When CaMg2AsP [P21/c] is calculated with DFT (r2SCAN), the formation enthalpy is -1.14 eV atom⁻¹.
When rhombohedral ZnTa27WSi8N40 [No. 160] is calculated with DFT (r2SCAN), the formation enthalpy is -1.24 eV atom⁻¹.
When Tl3Ta3O10 [I41/amd] is calculated with DFT (r2SCAN), the formation enthalpy is -2.37 eV atom⁻¹.
We ran DFT (r2SCAN) on SiS4 [P-4c2] and found that its formation enthalpy is -0.32 eV atom⁻¹.
We ran r²SCAN+U on AlTi15O32 [C2] and found that its formation enthalpy is -3.24 eV atom⁻¹.
When hexagonal rhenium technetium carbide (ReTcC) [No. 186] is calculated with DFT (r2SCAN), the formation enthalpy is -0.09 eV atom⁻¹.
When Co4AlSi3 [R3] is calculated with DFT (r2SCAN), the formation enthalpy is -0.48 eV atom⁻¹.
We ran r²SCAN+rVV10 on chalcopyrite AgInS2 [I-42d] and found that its formation enthalpy is -0.56 eV atom⁻¹.
When monoclinic barium tin oxide (BaSnO2) [No. 15] is calculated with DFT (r2SCAN), the formation enthalpy is -2.14 eV atom⁻¹.
When rhombohedral ordered CdTe0.75S0.25 [No. 160] is calculated with r²SCAN+rVV10, the formation enthalpy is -0.55 eV atom⁻¹.
When FeB-type YPt [Pnma] is calculated with DFT (r2SCAN), the formation enthalpy is -1.36 eV atom⁻¹. When it is measured, the formation enthalpy is -208 kJ/mol (powder, direct synthesis calorimetry at 1473 K).
We ran DFT (r2SCAN) on orthorhombic CsLiB2C14 [No. 51] and found that its formation enthalpy is -0.14 eV atom⁻¹.
When Y8AlSi2O16(AsO4) [P1] is calculated with DFT (r2SCAN), the formation enthalpy is -3.46 eV atom⁻¹.
When VPt [P4/mmm] is calculated with DFT (r2SCAN), the formation enthalpy is -0.64 eV atom⁻¹.
When T2-MgAl2C2 is calculated with DFT (r2SCAN), the formation enthalpy is -0.19 eV atom⁻¹.
We ran B3LYP on triclinic Cd7GaSi7BAs12P4 [No. 1] and found that its formation enthalpy is -0.16 eV atom⁻¹.
When hexagonal calcium beryllium nitride (CaBe8N6) [No. 174] is calculated with r²SCANh, the formation enthalpy is -1.11 eV atom⁻¹.
When orthorhombic Y-Ir-Al compound Y2Ir3Al9 [No. 63] is calculated with DFT (r2SCAN), the formation enthalpy is -0.94 eV atom⁻¹.
We ran DFT (r2SCAN) on trigonal Hf4AsN4Te [No. 164] and found that its formation enthalpy is -1.59 eV atom⁻¹.
When Cs2CuAlCl2F4 [P21/m] is calculated with hybrid DFT (HSE06), the formation enthalpy is -2.64 eV atom⁻¹.
When tetragonal tungsten indium arsenide (W17InAs2) [No. 119] is calculated with DFT (r2SCAN), the formation enthalpy is 0.03 eV atom⁻¹.
We ran r²SCAN+rVV10 on BaLa3S4 [P63/mmc] and found that its formation enthalpy is -2.44 eV atom⁻¹.
We ran r²SCAN+rVV10 on orthorhombic Ba4SiTeSe [No. 24] and found that its formation enthalpy is -1.45 eV atom⁻¹.
When rhombohedral RbAl6Si2F27 [No. 155] is calculated with DFT (r2SCAN), the formation enthalpy is -3.69 eV atom⁻¹.
When tetragonal Ag2AlBO4 [No. 82] is calculated with DFT (r2SCAN), the formation enthalpy is -1.86 eV atom⁻¹.
We ran r²SCAN+U on orthorhombic magnesium nickel vanadium oxide (Mg11Ni24VO36) [No. 65] and found that its formation enthalpy is -1.82 eV atom⁻¹.
When trigonal potassium lithium niobium oxide (KLi5Nb6O12) [No. 164] is calculated with DFT (r2SCAN), the formation enthalpy is -2.56 eV atom⁻¹.
We ran r²SCAN+rVV10 on trigonal Bi14GeTcAs8S12 [No. 156] and found that its formation enthalpy is -0.18 eV atom⁻¹.
We ran r²SCAN+rVV10 on BaAg2TiS4 [I222] and found that its formation enthalpy is -1.26 eV atom⁻¹.
When Hg6SiAs2S2F6 [P3m1] is calculated with r²SCAN+rVV10, the formation enthalpy is -1.46 eV atom⁻¹.
When tetragonal Li2CaSiO4 [No. 121] is calculated with r²SCAN+rVV10, the formation enthalpy is -2.95 eV atom⁻¹.
We ran DFT (r2SCAN) on triclinic ordered CoSe0.375S1.625 [No. 1] and found that its formation enthalpy is -0.42 eV atom⁻¹.